[r²SCAN] X2-Y2SiO5 (C2/c): self-trapping energy of the electron polaron = 0.25 eV, self-trapped electron level depth = 1.36 eV, Y-site electron polaron level below the conduction band edge = 1.36 eV
[G0W0 from r2SCAN (with r2SCAN's spin-orbit coupling added)] SnSrF₆ (R-3, #148): calculated direct QP gap (G₀W₀+SOC) = 9.91 eV, calculated offset of the smallest direct gap above the band gap in G0W0 with SOC = 0.02 eV
[r²SCAN] InScTeO₆ (P321, #150), (10-11) facet (remark: may be polar): specific surface energy = 1.31 J m⁻²
[r²SCAN] Ca3Nb4O12F2 (C2/c): density = 4.51 g/cm^3, signed distance to the hull of all other phases (positive above) = 4 meV atom⁻¹, energy of cohesion = 6.51 eV/atom
[r²SCAN] Sc₇SrAs₄S₄ (R-3m, #166): enthalpy of formation = -1.89 eV/atom
[GGA-PBEsol] Au2CuAl (Fm-3m): enthalpy of formation = -0.29 eV/atom
[r²SCAN] Fe₃MnN₄ (P-43m, #215), (111) facet: specific surface energy = 1.33 J m⁻²
[r²SCAN] Zr₂₄O₇N₂₀ (P-31m, #162): compression modulus = 143 GPa
[r²SCAN] Ga₂Ag₃Te₅ (Imm2, #44): compression modulus = 46 GPa
[r2SCAN+rVV10] ZrCl3 (C2/m): compression modulus = 21 GPa
[the study of a defect (r2SCAN+rVV10, against HSE06's band edges)] Ag₂LiP₃S₉ (C2/m, #12), substitutional Si impurity at the P site: ΔE_f of the defect at midgap under optimal growth conditions for its formation = 0.29 eV
[r²SCAN] Os₂ThP₂ (P4/nmm, #129), (111) facet: work function = 4.30 eV
[r2SCAN+rVV10] InHg₂AgS₄ (I-42m, #121), neutral Ag-site vacancy: vacancy-induced change in total magnetic moment = 0.00 μ_B
[r²SCAN] WKO₃ (P6₃/mmc, #194): compression modulus = 99 GPa
[r²SCAN] BeReLaB₃ (Pbam, #55): density = 8.44 g/cm^3, signed distance to the hull of all other phases (positive above) = 143 meV atom⁻¹, energy of cohesion = 6.01 eV/atom
[HSE] TiRu₂Ge (Fm-3m, #225): calculated smallest direct gap = 0.93 eV, calculated band gap in the presence of spin-orbit coupling = 0.66 eV, density = 9.86 g/cm^3, signed distance to the hull of all other phases (positive above) = -255 meV atom⁻¹
[HSE] CdAsP (I212121): calculated VBM–CBM gap = 1.15 eV
[r2SCAN+rVV10] Al3SbAs2 (Imm2): mean atomic volume = 24.7 Å3/atom
[r2SCAN+U] KCu₃Ni₃GaP₈O₂₈ (P1, #1): largest atomic magnetic moment = 1.73 μ_B, magnetisation μ_0M = 0.02 T, ferromagnetic stabilization energy relative to the lowest competing magnetic order = -6.3 meV per magnetic atom
[HSE] YKS₂ (R-3m, #166): calculated smallest direct gap = 4.07 eV, calculated band gap in the presence of spin-orbit coupling = 3.24 eV; vs lab value: YKS2 (R-3m): band gap 4.01 eV (doped, band edge in photoluminescence excitation)
[r2SCAN+U] GdTiO3 (Pnma): density = 7.09 g/cm^3, signed distance to the hull of all other phases (positive above) = -60 meV atom⁻¹
[r²SCAN] TlLa₂ (P-6m2, #187): compression modulus = 43 GPa
[r²SCAN] IrAlLa₂O₆ (P2₁/c, #14): enthalpy of formation = -2.91 eV/atom
[r2SCAN+rVV10] Sn₂HgMgAs₄ (I-4, #82): density = 5.71 g/cm^3, signed distance to the hull of all other phases (positive above) = 13 meV atom⁻¹, energy of cohesion = 2.93 eV/atom